Simulation summary

When Au7Pd3Ni in Cm, No. 8 (u: 7.2, double counting: fixed, bands: r2scan, kelvin: 600) is calculated with r²SCAN+DMFT at 600 K with U = 7.2 eV and a fixed double counting, paramagnetic, the energy gap from paramagnetic DMFT is 0.0 eV, the max. long-lived local moment m_z (DMFT, PM phase) is 0.60 μB and the largest equal-time local moment along one axis in DMFT is 1.00 μB.

When a (10-12)-oriented surface of Ti3C in P63/mmc, No. 194 is calculated with r²SCAN, the surface energy is 2.13 J/m^2.

We ran r²SCAN on Rb2HfIrO6 in Fm-3m and found that its volume per atom is 13.2 Å^3/atom.

We ran r²SCAN+rVV10 on LiC2F14P in P-1, No. 2 and found that its enthalpy of formation is -2.44 eV per atom.

When Y3Fe5O12 in Ia-3d is calculated with r²SCAN+U, the enthalpy of formation is -2.58 eV per atom. When it is measured, the formation enthalpy is -4980 kJ/mol (cubic garnet, powder, 298 K, oxide melt drop solution calorimetry).

When Ni3Ca6NaO12 in C2, No. 5 is calculated with r²SCANh, the volume per atom is 11.3 Å^3/atom.

We ran r²SCAN on TiO2 in P-31m, No. 162 and found that its enthalpy of formation is -3.24 eV per atom. Experimentally, TiO2 (phase not stated) has a formation enthalpy of -939.7 kJ/mol (298.15 K).

When Ca2Ni2O5 in Pbam is calculated with r²SCAN, the G-modulus is 63 GPa and the elastic modulus is 164 GPa.

We ran SCAN on MoLa2O6 in I-42m, No. 121 and found that its enthalpy of formation is -3.13 eV per atom.

We ran r²SCAN+rVV10 on Cu2Te in Pbcm, No. 57 (non-spin-polarized) and found that its volume per atom is 17.1 Å^3/atom.

When Se4Br2 in C2 is calculated with HSE, the calculated energy gap is 1.30 eV.

We ran spin-polarised G₀W₀@HSE06 (with r²SCAN+U's spin-orbit coupling added) on Ni4ZnO8 in R-3m, No. 166 and found that its CBM spin splitting (G0W0+SOC, HSE06 starting point) is 0.00 eV, its E_g (HSE06+G0W0+SOC) is 1.63 eV and its E(lowest empty d) − E_CBM (G₀W₀/HSE06 + SOC) is 0.00 eV.

When Fe4Ge3O12 in P1, No. 1 is calculated with r²SCAN+U, the net magnetization per magnetic atom after relaxation of the spin directions is 0.00 μB.

When VLiN in F-43m, No. 216 is calculated with r²SCAN (remark: the magnetic order is undecided), the maximum atomic magnetic moment μ_max is 1.50 μB, the spontaneous magnetization is 0.79 T, the magnitude of the spin polarization at the Fermi level is 18 % and the energy advantage of parallel spin alignment over the best alternative arrangement is 1 meV per magnetic atom.

We ran HSE06+D3 on CdSbAs in I212121, No. 24 and found that its enthalpy of formation is -0.04 eV per atom.

We ran r²SCAN on SnAgCoGe2 in P-421m, No. 113 and found that its mass per unit volume is 8.21 g/cm3, its decomposition energy (negative if stable) is 200 meV atom⁻¹, its E_coh per atom is 3.57 eV per atom and its electronic density of states at the Fermi level N(E_F) is 0.39 per eV per atom.

When BiMg3As2P in Pmmm, No. 47 is calculated with r²SCAN+rVV10, the enthalpy of formation is -0.42 eV per atom.

When Hf2N2S in P-3m1, No. 164 is calculated with HSE, the calculated min. direct gap is 2.98 eV, the mass per unit volume is 9.74 g/cm3 and the decomposition energy (negative if stable) is 17 meV atom⁻¹.

When TiO7N2 in P21/m, No. 11 is calculated with r²SCAN+rVV10, the mass per unit volume is 2.60 g/cm3, the decomposition energy (negative if stable) is 20 meV atom⁻¹ and the E_coh per atom is 4.62 eV per atom.

We ran r²SCAN on Sc3Li2P3S in R3m, No. 160 and found that its volume per atom is 17.7 Å^3/atom.

When FeNa3N2 in Ia-3, No. 206 is calculated with r²SCAN, the compression modulus is 66 GPa.

We ran r²SCAN on NaFeS2 in I-42d and found that its volume per atom is 22.9 Å^3/atom. As measured, NaFeS2 (I222) has a volume of 22.84 Å³/atom (diffraction).

We ran r²SCAN+rVV10 on Bi2Mg9Te6 in I213 and found that its G-modulus is 15 GPa and its elastic modulus is 38 GPa.

When Ga3SbAs2 in P42/mmc is calculated with r²SCAN+rVV10, the total magnetic moment per atom is 0.00 μ_B/atom.